DFT results

MACE-MPA-0 (machine-learned potential) run on Al2 Ir2 Mn1 Ru1 Zr2 (space group P-4m2) finished: volume = 15.7 Å³ per atom
r2SCAN run on Au3 Cu1 Sc4 (space group P4/mmm) finished: volume = 18.8 Å³ per atom
r2SCAN+D3(BJ) run on C8H4P2 (space group P21/c) (remark: doubtful: it relaxed to a cell whose proportions differ from the given one's by over 8%) finished: volume = 14.1 Å³ per atom
PBEsol run on Cu4 Zn3 (space group I4/mmm) finished: volume = 12.3 Å³ per atom
MACE-MPA-0 (machine-learned potential) run on Al5 Cu3 Pt2 (space group P4/mmm), under uniaxial strain of +1.2% in the [110] direction finished: volume = 13.9 Å³ per atom
r2SCAN run on SC16 GaAs, under uniaxial strain of +1% in the [110] direction finished: volume = 21.2 Å³ per atom [experiment: unstrained GaAs (F-43m): volume = 22.59 Å³/atom (diffraction)]
PET-OMat-S (machine-learned potential) run on Cu1 Ge2 Mn1 Sr1 (space group F222), I-4m2 ordering finished: volume = 19.5 Å³ per atom
PBEsol run on Ca1 In2 Se4 (space group P-42m) finished: volume = 31.6 Å³ per atom
PBEsol run on NbW2Mo8 (space group C2/m) finished: volume = 15.6 Å³ per atom
HSE06 run on Ag3 Al2 Sr1 (space group P6/mmm), under uniaxial strain of +1.5% in the [0001] direction finished: volume = 21.2 Å³ per atom
MACE-MPA-0 (machine-learned potential) run on WRe4Al (space group F-43m) finished: volume = 15.6 Å³ per atom
PET-MAD-S 1.6+D3(BJ) (machine-learned potential) run on As1 La1 Se1 Sr1 (space group P21/m) finished: volume = 29.9 Å³ per atom
SevenNet-l3i5 (machine-learned potential) run on Ca2CdPBi (space group Cmc21) (remark: doubtful: it relaxed to a cell whose proportions differ from the given one's by over 8%) finished: volume = 27.4 Å³ per atom
PET-MAD-S 1.6+D3(BJ) (machine-learned potential) run on O2 S1 (space group Aea2), under an applied pressure of 1.5 GPa finished: volume = 15.9 Å³ per atom [experiment: O2 S1 (Aea2) at ambient pressure: volume = 18.45 Å³/atom (143 K, diffraction)]
rVV10 run on C7H5F2NO (space group P21), under an applied pressure of 4 GPa finished: volume = 8.4 Å³ per atom [experiment: C7H5F2NO (P21) at ambient pressure: volume = 10.34 Å³/atom (123 K, diffraction)]
PBEsol run on Ir3 Sn1 Y3 (space group Cmcm) finished: volume = 21.1 Å³ per atom
PBEsol run on K1 Na1 O4 Zn3 (space group Cm), +2.25% equibiaxial strain in (001) finished: volume = 13.6 Å³ per atom
r2SCAN+rVV10 run on C20H18 (space group C2), +2.4% equibiaxial strain in (001) finished: volume = 8.8 Å³ per atom [experiment: unstrained C20H18 (C2): volume = 9.16 Å³/atom (130 K, diffraction)]
LAK run on L12 TiPt3 (space group Pm-3m), -3% uniaxial strain along [110] finished: volume = 15.4 Å³ per atom [experiment: unstrained TiPt3 (Pm-3m): volume = 14.80 Å³/atom (diffraction)]
PBEsol run on B1 Co2 (space group Pnma) finished: volume = 8.5 Å³ per atom [experiment: B1 Co2 (I4/mcm): volume = 8.85 Å³/atom (diffraction)]
LDA run on Fe4 Ni2 Pd1 Pt1 (space group Cmmm) finished: volume = 11.7 Å³ per atom
rVV10 run on S (space group I4/mmm), under an applied pressure of 2 GPa finished: volume = 21.5 Å³ per atom [experiment: S (Fddd) at ambient pressure: volume = 25.76 Å³/atom (298 K, diffraction)]
GFN1-xTB (tight binding) run on Ge1 N8 Si5 (space group I-4) finished: volume = 10.6 Å³ per atom
r2SCAN+D3(BJ) run on Mo2 S5 Te3 W2 (space group P3m1) finished: volume = 20.4 Å³ per atom